Computed values

## NaPt3B in P6/mmm
LDA results
mean atomic volume: 14 Å3/atom
observed: volume 14.67 Å³/atom (diffraction)

## RbSnInCl6 in P312
PBEsol results
remark: doubtful
m<sub>h</sub>* (harmonic average over directions): 6.649 mₑ

## Al<sub>2</sub>CaC<sub>2</sub> in P-3m1
HSE06 results
calculated direct band gap: 2.784 eV

## In3Ga2AsBi4 in R3m, on the lattice of In3Ga2AsSb4
r2SCAN results
mean nearest-neighbour distance: 2.669 Å
⟨d<sub>NN</sub>⟩ (Bi site, 4-fold coordination): 2.764 Å

## WPt2Se4Te2 in C2/m
r2SCAN+rVV10 results
bulk modulus B<sub>0</sub>: 45 GPa

## Sn<sub>2</sub>SiGeO<sub>8</sub> in I-4m2
PBEsol results
mean atomic volume: 11 Å3/atom

## AlInCu<sub>6</sub> in P-6m2
PBEsol results
remark: without LO-TO splitting
top zone-centre optical mode: 276 cm-1

## Zr<sub>2</sub>ScN<sub>3</sub> in Immm
rSCAN results
N(E) within ~0.2 eV of E<sub>F</sub>: 0.257 states/eV per atom

## Rb<sub>2</sub>SeI<sub>4</sub> in I4/mmm
r2SCAN results
ε(0): 7

## RhRb<sub>4</sub>O<sub>4</sub> in C2/m
r2SCAN+rVV10 results
E<sub>f</sub>: -1.3 eV/atom

## TaHf<sub>3</sub>O in Pm-3m
PBEsol results
bulk modulus B<sub>0</sub>: 172 GPa

## Mo4InB2P in P-6m2
MACE-MPA-0 (machine-learned potential) results
shear modulus (VRH average): 88.50 GPa
modulus of elasticity (Hill average): 226.2 GPa
C11: 295.1 GPa
C12: 102.0 GPa
C13: 115.1 GPa
C33: 274.3 GPa

## InWTiC in P6<sub>3</sub>mc
PET-OMat-S (machine-learned potential) results
C44: 104.9 GPa
Poisson's ratio (Voigt–Reuss–Hill average): 0.248
longitudinal sound velocity v<sub>l</sub> (polycrystalline): 5.246 km/s
polycrystalline transverse sound velocity: 3.036 km/s
Debye temperature from elastic wave velocities: 409.0 K

## In<sub>3</sub>TlH<sub>4</sub>S<sub>4</sub> in P1
r2SCAN+D3(BJ) results
highest phonon frequency at q = 0 for the cell used in the calculation: 4357 cm-1
InHS–TlHS mixing energy (P-1 endmembers as reference): -5.234 meV atom⁻¹

## AuSrAs in P6<sub>3</sub>/mmc
PET-OMat-S (machine-learned potential) results
mean atomic volume: 26 Å3/atom

## V<sub>2</sub>B<sub>3</sub> in Cmcm, +1% biaxial strain in the (001) plane
PBEsol results
frequency of the lowest Γ-point optical mode (negative values denote imaginary frequencies): 190.8 cm-1

## D022 Ni<sub>3</sub>V, -0.8% uniaxial strain along [001]
HSE06 results
remark: without LO-TO splitting
top zone-centre optical mode: 285 cm-1

## ZnCdBe<sub>2</sub>O<sub>4</sub> in P3m1
AM05 results
m<sub>h</sub>* (harmonic average over directions): 0.820 mₑ

## Ta2VC in P63/mmc
r2SCAN results
mean atomic volume: 14 Å3/atom

## LiYS2 in P4/mmm
r2SCAN results
mean atomic volume: 20 Å3/atom

## Al<sub>3</sub>PtRu<sub>2</sub> in P2/m
LDA results
calculated bandgap: 0.0 eV

## Hf2ZrTiO8 in Cmm2, +2.4% biaxial strain in the (001) plane, other dimensions held
r2SCAN+rVV10 results
strain-induced change in total energy: 19.54 meV atom⁻¹
avg. in-plane stress (+ = tension): 10.21 GPa

## Cu<sub>10</sub>PtCo in C2/m, at 6 GPa
MACE-MPA-0 (machine-learned potential) results
mean atomic volume: 12 Å3/atom

## Zr<sub>4</sub>PN<sub>3</sub> in Pm-3m
LDA results
calculated bandgap: 0.0 eV